Simulation summary

Calculations on AgInW2O8 in P2 with PBE+U yield a volume per atom of 13.0 Å^3/atom. In the lab, AgInW2O8 (P2/c) shows a volume of 12.95 Å³/atom (diffraction).

With SevenNet-0 (machine-learned potential), we obtain for ScNbO4 (scandium niobate) in Cmmm a formation energy per atom of -3.00 eV per atom.

Calculations on TiHf3O8 in Pmm2 with r²SCAN (remark: doubtful: it includes the strain energy of another functional's geometry) yield a formation energy per atom of -3.59 eV per atom.

Calculations on ZnHgCdSe3 in C2221 with Stillinger-Weber (force field) yield a Hill shear modulus of 25.08 GPa, a VRH-averaged elastic modulus E of 65.56 GPa, a frequency of the highest optical mode at Γ in the computed cell of 306.5 cm-1, a total-energy difference E − E(ordered Imm2) of 0.283 meV per atom, a ν_VRH of 0.307 and a polycrystalline longitudinal sound velocity of 3.714 km/s.

Calculations on B1 barium sulphide with PBE yield a formation energy per atom of -2.11 eV per atom. In the lab, BaS (Fm-3m) shows a formation enthalpy of -460.2 kJ/mol, or -2.385 eV/atom (298.15 K).

With r²SCAN, we obtain for W2MoIrO8 in Cmm2 a density of electronic states g(E) within roughly 0.4 eV on either side of the Fermi level of 0.514 states/eV per atom.

With PBEsol, we obtain for V3Hf3C4 in P3m1 a formation energy per atom of -0.52 eV per atom.

With PBE, we obtain for ilmenite-type NiMnO3 (+3% [1-100] uniaxial strain) (remark: not the ground state) a strain averaged over the two transverse directions of -0.938 %.